Simulation summary

| crystal | symmetry | system | lab value | functional | remark | result |
|---|---|---|---|---|---|---|
| tetragonal KN3 | - | - | size of the birefringence 0.14 (at 589 nm, approximate value) | r²SCAN | of the electrons alone, at long wavelengths | refractive index 1.57; birefringence 0.222 |
| corundum-type Cr2O3 | - | - | ordered moment 2.76 μB (corundum, for Cr, extrapolated to 0 K) | B3LYP | - | spin moment of Cr 2.42 μB |
| Nd4InSbS9 | P43212, #96 | r2SCAN-optimized structure | - | B3LYP | 4f levels left out | calculated least direct gap 3.54 eV |
| RbCu2VS4 | Ama2, #40 | - | - | HSE06+D3 | - | formation energy -0.89 eV/atom |
| Sn2P2S6 | Pc, #7 | r2SCAN-optimized structure | - | DD-RSH-CAM with spin-orbit coupling | - | calculated band gap 3.07 eV |
| rutile MnF2 | - | - | formation enthalpy -189 kcal/mol, or -2.73 eV/atom (single crystal, 298 K) | r2SCAN+D3 | D3 may have made this false | formation energy -2.92 eV/atom |
| WCl4 | C2/m | - | - | vdW-DF3-opt2 | - | spin moment of W 0.00 μB |
| diamond-cubic Ge | - | - | zone-centre LO phonon 37 meV (300 K) | r²SCAN | - | highest phonon at Γ with LO-TO splitting 297 cm⁻¹ |
| monoclinic CrCl3 | - | - | CrCl3 (R-3): saturation moment per atom 0.72 μB (in a saturating field, magnetometry) | vdW-DF-cx | - | magnetic moment 0.75 μB/atom |
| Ti2InC | P63/mmc | - | - | MS2 | without LO-TO splitting | highest zone-center phonon 647 cm-1 |
| La4Cu6MnS10 | P-1, #2 | - | volume 19.36 Å³/atom (diffraction) | LAK | - | volume 20.5 Å³/atom |
| NiPS3 | C2/m | - | a = 5.815, b = 10.087, c = 6.627 Å (monoclinic layered, powder XRD, on the paper's own axes) | LDA | - | lattice constant a 5.671 Å; lattice constant b 9.836 Å; lattice constant c 6.319 Å; cell angle β 106.78 degrees |
| B2 ScCu | - | - | - | vdW-DF2 | - | formation energy -0.36 eV/atom |
| ZnTe | F-43m, #216 | - | volume 28.22 Å³/atom (diffraction) | GGA-PBEsol | - | volume 27.9 Å³/atom |
| Cs2Hg3I8 | Cm | - | volume 45.23 Å³/atom (294 K, diffraction) | r2SCAN0 | - | volume 48.0 Å³/atom |
| siderite (FeCO3) | - | - | - | B3LYP | - | electronic permittivity 3.23 |
| orthorhombic TmFeO3 | - | - | - | r2SCAN+rVV10 | in its own antiferromagnetic order; 4f moments left out | magnetic moment 0.00 μB/atom |
| sursassite Mn2Al3Si3O11(OH)3 | - | - | - | PBE+U | - | bulk modulus 125 GPa |
| Heusler Ni2MnSn | - | - | formation enthalpy -119 kJ/mol (give or take 0.03, by high-temperature direct reaction calorimetry) | BEEF-vdW, with its ensemble's spread | - | formation energy -0.20 eV/atom |
| ilmenite CoTiO3 | - | - | electronic permittivity 5.18 (ilmenite, single crystal, in the basal plane, 300 K, far-infrared reflectivity fit) | revPBE | - | electronic permittivity 12.3 |
| rock-salt LaTe | Fm-3m | - | formation enthalpy -279.2 kJ/mol (298 K, Knudsen effusion mass spectrometry) | vdW-DF-cx | - | formation energy -1.61 eV/atom |
| pyrite-type RuS2 | Pa-3 | - | band gap 1.38 eV | BEEF-vdW | - | calculated band gap 0.75 eV |
| CdI2-type TiTe2 | - | - | - | revPBE | it relaxed far from the starting structure | magnetic moment 0.00 μB/atom |
| CsSCN | Pnma, #62 | - | Debye temperature 132 K (from elastic constants, from room-temperature ultrasonic elastic constants) | vdW-DF-cx | - | longitudinal speed of sound 2.51 km/s; transverse speed of sound 1.27 km/s; Debye temperature 138 K |
| Ba5In4Te4S7 | Imm2, #44 | - | band gap 2.13 eV (optical absorption edge) | HSE06, corrected for spin-orbit coupling | - | calculated band gap 2.00 eV |
| Li2B4O7 | I41cd | - | volume 8.89 Å³/atom (diffraction) | HSEsol | - | volume 8.9 Å³/atom |
| Mo2BC | Cmcm | - | - | PBE+D3 | - | bulk modulus 336 GPa |
| YNiAl | P-62m, #189 | - | a = 7.036, c = 3.839 Å (polycrystal, powder X-ray diffraction) | revPBE | - | lattice constant a 7.087 Å; lattice constant c 3.863 Å |
| mullite-type BiMn2O5 | - | - | band gap 1.2 eV (approximate value) | B3LYP | - | calculated band gap 3.24 eV |
| L21 Cu2MnAl | - | - | saturation moment per atom 0.95 μB (moment per Mn) | LAK | - | magnetic moment 0.97 μB/atom |
| rhombohedral CrBr3 | - | - | ordered moment 2.74 μB (for Cr, extrapolated to 0 K, by neutron diffraction, on a powder) | PBE0 | - | spin moment of Cr 2.92 μB |
| Ba2ZnV2O8 | P21/c, #14 | - | - | PBE0 | - | calculated least direct gap 6.04 eV |